silver plumbite (space group C2/c), (010) in-plane biaxial strain of -2.4%; DFT (PBEsol); mean atomic volume: 17 Å³/atom [experimental value: unstrained Ag2PbO2 (C2/c): volume = 17.34 Å³/atom (diffraction)]
Ga3 P1 Sb2 (space group P3m1); mBEEF; mean atomic volume: 26 Å³/atom
Ag2 Mg1 Pt3 (space group P-3m1); MS0; mean atomic volume: 16 Å³/atom
Ga1 In2 P3 (space group P3m1), (0001) in-plane biaxial strain of -2.25%; vdW-DF2; mean atomic volume: 26 Å³/atom
Ba1 Co1 Cu1 P2 (space group I-4m2); DFT (PBEsol); mean atomic volume: 18 Å³/atom
Ga2 Mg3 Rh1 (space group Immm), uniaxial strain ε = +2% along [100]; DFT (r2SCAN); mean atomic volume: 18 Å³/atom
Al1 In2 P3 (space group Imm2); DFT (PBEsol); mean atomic volume: 24 Å³/atom
Ba1 Ca1 Ge6 Ir2 (space group Amm2); SG4; mean atomic volume: 20 Å³/atom
Al4 As3 In3 P4 (space group R3m); DFT (LDA); mean atomic volume: 23 Å³/atom
tin diselenide (space group R-3m); rev-vdW-DF2; mean atomic volume: 28 Å³/atom [experimental value: SnSe2 (P-3m1): volume = 25.73 Å³/atom (diffraction)]
C1 Si3 (space group R3m), at 7.5 gigapascals; DFT (r2SCAN) (remark: doubtful: the k-mesh, or the interpolation on it, may be too coarse); mean atomic volume: 14 Å³/atom
tetragonal zirconia, uniaxial strain ε = -1% along [001]; PET-MAD-S 1.6+D3(BJ) (machine-learned potential); mean atomic volume: 11 Å³/atom [experimental value: unstrained ZrO2 (P42/nmc): volume = 11.16 Å³/atom (diffraction)]
Br5 Ca2 Cl1 Cs2 (space group Amm2); PBEsol+D3(BJ); mean atomic volume: 32 Å³/atom
wurtzite ZnSe (space group P63mc); PET-MAD-S 1.6+D3(BJ) (machine-learned potential); mean atomic volume: 22 Å³/atom [experimental value: volume = 22.39 Å³/atom (diffraction)]
Mn4 Ru1 Ta1 (space group F-43m), (111) in-plane biaxial strain of -1%; DFT (PBEsol); mean atomic volume: 12 Å³/atom
Mo3 S3 Se2 Te1 (space group P3m1), uniaxial strain ε = +1.6% along [1-100]; rVV10; mean atomic volume: 21 Å³/atom
Cu6 Ge1 Sn1 (space group P-6m2); DFT (r2SCAN); mean atomic volume: 13 Å³/atom
C1 N1 V1 W1 (space group Amm2); AM05; mean atomic volume: 9 Å³/atom
Na2NiZnO4 (space group P2/m), -1.2% uniaxial strain along [100]; r2SCAN+rVV10; mean atomic volume: 10 Å³/atom
Ge3 S1 Te2 (space group Cm); BEEF-vdW; mean atomic volume: 28 Å³/atom
rhombohedral NiF3 (space group R-3c); DFT (PBEsol); mean atomic volume: 11 Å³/atom
Al1 Ga1 N1 P1 (space group P-4m2); hybrid DFT (HSE06); mean atomic volume: 15 Å³/atom
Cd2 In2 S8 Zn3 (space group F222), (001) in-plane biaxial strain of -3.6%; BEEF-vdW; mean atomic volume: 23 Å³/atom
As1 In4 P1 Sb2 (space group P-4m2); SevenNet-l3i5 (machine-learned potential); mean atomic volume: 32 Å³/atom
Ag1 Bi1 Pb1 (space group C2/m); N12; mean atomic volume: 28 Å³/atom
Ga2 P1 Sb1 (space group I-42d); DFT (LDA); mean atomic volume: 23 Å³/atom
Zr4CN3 (space group Pm-3m); DFT (PBEsol); mean atomic volume: 12 Å³/atom
Hf1 Ni5 (space group Cmmm), (100) in-plane biaxial strain of +1.5%; HISS; mean atomic volume: 12 Å³/atom
Al3 Co2 Cu1 (space group Cmmm); PET-OMat-S (machine-learned potential); mean atomic volume: 12 Å³/atom
Au1 In2 O6 Sc1 (space group P-1); optB88-vdW; mean atomic volume: 12 Å³/atom
Ba1 F1 Sc1 Se2 (space group P4/mmm); DFT (PBEsol); mean atomic volume: 23 Å³/atom
Cd1 Cl6 Ir1 Rb1 (space group P312); TM; mean atomic volume: 29 Å³/atom